DFT results

According to PBEsol, monoclinic MgHg2CoO4 (Cm) (in the unit cell of MgCd2CoO4) has a density of states within about 0.4 eV of the Fermi energy of 0.420 states/eV per atom and a maximum spin magnetic moment on a single atom of 2.186 Bohr magnetons. At the PBEsol level, MoP (P63/mmc) (started as P63mc) shows a density of states within about 0.4 eV of the Fermi energy of 0.425 states/eV per atom and a ΔE (vs. P63/mmc phase) of 32.23 meV/atom. At the PBEsol level, Ta4CN (P31m) shows a density of states within about 0.4 eV of the Fermi energy of 0.333 states/eV per atom and an energy relative to the ordered P312 structure of -2.202 meV/atom. At the PBE level, manganese aluminum boride MAB phase (antiferromagnetic order between adjacent (001) planes) shows a density of states within about 0.4 eV of the Fermi energy of 0.493 states/eV per atom, a maximum spin magnetic moment on a single atom of 0.747 Bohr magnetons and an E − E_FM (FM-initialized reference) of -22.11 meV per Mn atom. When Mn2AlB2 (Cmmm) is measured, the ordered moment is 0.71 μB (for Mn, at 1.6 K, by neutron diffraction). According to LAK, cubic cobalt ditelluride (Pa-3) has a density of states within about 0.4 eV of the Fermi energy of 0.657 states/eV per atom. According to PBEsol, trigonal HfZrTiN3 (P3m1) has a density of states within about 0.4 eV of the Fermi energy of 0.339 states/eV per atom. At the PBE level, hexagonal Pd2Na (P63/mmc) (+2.4% (0001) biaxial strain, out-of-plane dimension fixed) shows a density of states within about 0.4 eV of the Fermi energy of 0.678 states/eV per atom, an elastic strain energy of 11.52 meV/atom and an average of the two in-plane principal stresses (tension taken as positive) of 4.062 GPa. According to PBEsol, Ta2NbN3 (Pmc21) has a density of states within about 0.4 eV of the Fermi energy of 0.124 states/eV per atom. According to SCAN, WTeCrMoSe12 (P4) has a density of states within about 0.4 eV of the Fermi energy of 0.204 states/eV per atom. At the GFN1-xTB (tight binding) level, Chevrel-phase Mo6InSe8 shows a density of states within about 0.4 eV of the Fermi energy of 0.752 states/eV per atom. According to PBEsol, Mo5B2Si (I4/mcm) (+1.2% biaxial strain in the (001) plane) has a density of states within about 0.4 eV of the Fermi energy of 0.623 states/eV per atom, an elastic strain energy of 5.332 meV/atom and an average of the two in-plane principal stresses (tension taken as positive) of 5.403 GPa. According to PBEsol, tetragonal CoAgCuAl (I-4m2) (-2% isotropic strain within the (001) plane) has a density of states within about 0.4 eV of the Fermi energy of 0.882 states/eV per atom, a maximum spin magnetic moment on a single atom of 0.842 Bohr magnetons, an elastic strain energy of 5.296 meV/atom and an average of the two in-plane principal stresses (tension taken as positive) of -3.427 GPa. At the PBEsol level, monoclinic La2PbSnS6 (P21/c) shows a density of states within about 0.4 eV of the Fermi energy of 0.214 states/eV per atom. At the r²SCAN+rVV10 level, orthorhombic Ru2WVO8 (Cmmm) (in the unit cell of Hf2WVO8) shows a density of states within about 0.4 eV of the Fermi energy of 0.440 states/eV per atom, a degree of spin polarisation around E_F of -62.42 % and a maximum spin magnetic moment on a single atom of 1.587 Bohr magnetons. At the rev-vdW-DF2 level, hexagonal Cu3S2Se (P-6m2) (+2.4% [0001] uniaxial strain) shows a density of states within about 0.4 eV of the Fermi energy of 0.304 states/eV per atom. According to r²SCAN, monoclinic HfNbO4 (Pc) has a density of states within about 0.4 eV of the Fermi energy of 0.394 states/eV per atom.